Calculated properties

We ran PBEsol on H₂PtSr (R-3m, No. 166) (in the BaPtH₂ lattice) and found that its theoretical band gap Eg is 1.43 eV.
We ran r²SCANh on C₅Si₄Ti (I-4, No. 82) (+2.4% (001) biaxial strain) and found that its theoretical band gap Eg is 2.79 eV.
When CuIrSc₂ (Fm-3m, No. 225) (+2.4% (110) biaxial strain) is calculated with HSE06, the theoretical band gap Eg is 0.00 eV.
We ran PBEsol on AgInMgSi (Cm, No. 8) and found that its theoretical band gap Eg is 0.00 eV.
When Sc2TiZn3 (Cmmm) is calculated with r2SCAN, the theoretical band gap Eg is 0.00 eV.
Experiment gives Al0.5In0.5P (zincblende random alloy, F-43m) a smallest direct gap of 2.6 eV (film, low-temperature optical absorption). We ran PBEsol on ordered Al₀.₅In₀.₅P (Cm, No. 8) and found that its theoretical band gap Eg is 1.51 eV.
When Tl3NbO4 (Imm2) is calculated with RS-DDH, the theoretical band gap Eg is 3.80 eV.
When AgAl₃As₂Te₂ (P-4m2, No. 115) (under biaxial strain of +1.6% in the (100) plane, other dimensions fixed) is calculated with DD-RSH-CAM, the theoretical band gap Eg is 1.58 eV.
Experimentally, Ga0.8Al0.2N (alloy, P63mc) has an optical gap of 3.88 eV (film, 298 K, n-type, on sapphire, transmission cut-off near 320 nm, optical transmission). When ordered Ga₀.₈Al₀.₂N (I-4m2, No. 119) is calculated with r2SCAN, the theoretical band gap Eg is 2.58 eV.
When ordered Cd₀.₅Zn₀.₅Te (Cm, No. 8) is calculated with PBEsol, the theoretical band gap Eg is 0.85 eV.
When AuTiZr₂ (P4/mmm, No. 123) is calculated with HISS, the theoretical band gap Eg is 0.00 eV.
We ran HISS on MoPtTi₂ (P4/mmm, No. 123) and found that its theoretical band gap Eg is 0.00 eV.
When Ca2O2BrCl2 (C2/m) is calculated with HSE06, the theoretical band gap Eg is 0.00 eV.
We ran rMS-RPBEl on HfO₈SiSn₂ (Cmmm, No. 65) and found that its theoretical band gap Eg is 2.66 eV.
When Mo₂P₃ (P-6m2, No. 187) is calculated with rev-vdW-DF2, the theoretical band gap Eg is 0.00 eV.
We ran HSE12s on Pd₂Pt (P-3m1, No. 164) and found that its theoretical band gap Eg is 0.00 eV.
Measurements on unstrained CaF2 (fluorite, Fm-3m) find a band gap of 12.0 eV. We ran r2SCAN on fluorite CaF₂ (under biaxial strain of +3% in the (110) plane, other dimensions fixed) and found that its theoretical band gap Eg is 7.65 eV.
When ilmenite-type AsLiO₃ is calculated with GW (G0W0 from r²SCAN), the theoretical band gap Eg is 6.70 eV.
When BaZn3Al4 (P4/mmm) is calculated with HSEsol, the theoretical band gap Eg is 0.00 eV.
We ran HISS on In2Ga3AlP6 (Pmm2) and found that its theoretical band gap Eg is 2.38 eV.
We ran HSE06 on F₃HLu₄O₄ (Pm, No. 6) and found that its theoretical band gap Eg is 5.87 eV.
When CsRbAg2BrCl3 (Cm) is calculated with PBEsol+U, the theoretical band gap Eg is 2.13 eV.
We ran PBEsol on Mg2Zn2SeTe3 (P-4m2) (+2.25% shear strain between [100] and [001]) and found that its theoretical band gap Eg is 1.54 eV.
When Pb₃Se₄Sn (Cmmm, No. 65) is calculated with TM, the theoretical band gap Eg is 0.00 eV.